Formula & Space group & System & Theory & Atomic volume [Å³ per atom] & observed \\
\hline
fcc Pd & - & - & GFN1-xTB (tight binding) & 15.8 & volume = 14.71 Å³/atom (diffraction) \\
cubic intermetallic NbW & Pm$\bar{3}$m & - & PBEsol & 16.5 & - \\
cubic Al & Fm$\bar{3}$m & - & PBEsol & 16.2 & volume = 16.41 Å³/atom (diffraction) \\
tetragonal ordered Ge$_{0.75}$Si$_{0.25}$ & P$\bar{4}$m2 & biaxial ε$_∥$ = -3%, (001) plane & PBE & 22.1 & - \\
B20 CoSi & P2$_1$3 & - & PBE & 11.0 & - \\
zinc-blende AlP & F-43m & - & RPBE & 21.3 & - \\
hexagonal Mo$_3$ZrN$_4$ (molybdenum zirconium nitride) & P$\bar{6}$m2 & - & SevenNet-0 (machine-learned potential) & 10.7 & - \\
δ-AuSn & - & - & PBEsol+D3(BJ) & 21.7 & volume = 22.35 Å³/atom (diffraction) \\
FeSi-type RuSi & P2$_1$3 & - & PBE & 13.3 & - \\
zinc-blende ZnSe & F-43m & - & PBEsol & 22.3 & volume = 22.55 Å³/atom (diffraction) \\
tetragonal H$_2$Hf & - & - & LDA & 8.3 & volume = 8.79 Å³/atom (diffraction) \\
Li2PdO2 & Immm & -2.25% uniaxial strain along [010] & PBE & 10.7 & unstrained Li2PdO2 (Immm): volume = 10.41 Å³/atom (diffraction) \\
fluorite-type H$_2$Lu & - & - & PBEsol & 10.2 & volume = 10.62 Å³/atom (diffraction) \\
trigonal ordered Ga$_{0.5}$Al$_{0.5}$As & P3m1 & at 2 GPa & GFN1-xTB (tight binding) & 22.1 & - \\
Au2AgSn & P-6m2 & - & PBE & 22.7 & - \\
delafossite CuGaO$_2$ & - & at 15 GPa & PBEsol & 10.1 & CuGaO2 (R-3m) at ambient pressure: volume = 11.32 Å³/atom (diffraction) \\
cubic intermetallic AgCuPt & F$\bar{4}$3m & - & revPBE & 17.7 & - \\
tetragonal ZrTaC$_2$ (zirconium tantalum carbide) & P4/mmm & - & PBE & 11.9 & - \\
beta-AgI & P6$_3$mc & - & PBE & 36.4 & volume = 34.03 Å³/atom (diffraction) \\
cubic ordered Mg$_{0.5}$Zn$_{0.5}$Al$_2$O$_4$ & F$\bar{4}$3m & - & PET-OMAD-S (machine-learned potential) & 9.5 & - \\
alpha-Mg$_3$Sb$_2$ & - & at 1 GPa & PBEsol & 25.3 & Mg3Sb2 (P-3m1) at ambient pressure: volume = 26.18 Å³/atom (diffraction) \\
zinc-blende InSb & F-43m & - & PBE & 36.1 & volume = 34.12 Å³/atom (diffraction) \\
cubic Laves phase Al$_2$Lu & Fd$\bar{3}$m & - & PBEsol & 18.8 & - \\
rock-salt ScS & Fm-3m & +0.8% uniaxial strain along [001] & r2SCAN & 17.8 & unstrained ScS (Fm-3m): volume = 17.23 Å³/atom (diffraction) \\
rhombohedral NaInSe$_2$ (sodium indium selenide) & R$\bar{3}$m & - & PBE & 24.9 & volume = 23.79 Å³/atom (diffraction) \\
hcp Sc & P6$_3$/mmc & at 6 GPa & PBE & 22.5 & Sc (P63/mmc) at ambient pressure: volume = 24.97 Å³/atom (diffraction) \\
plattnerite (O$_2$Pb) & - & at 1.5 GPa & PBEsol & 14.1 & O2Pb (P42/mnm) at ambient pressure: volume = 13.87 Å³/atom (diffraction) \\
bcc Na & - & at 4 GPa & LDA & 25.4 & Na (Im-3m) at ambient pressure: volume = 39.49 Å³/atom (293 K, diffraction) \\
rock-salt BZr & - & - & r2SCAN & 14.8 & - \\
tetragonal intermetallic Ti$_2$RuAl & P4/mmm & - & r2SCAN & 15.1 & - \\
zinc-blende ZnS & F-43m & -2.4% uniaxial strain along [111] & PBEsol & 19.0 & unstrained ZnS (F-43m): volume = 20.51 Å³/atom (diffraction) \\
monoclinic Na$_2$LiY$_3$S$_6$ (sodium lithium yttrium sulfide) & C2/m & - & PBEsol & 21.3 & - \\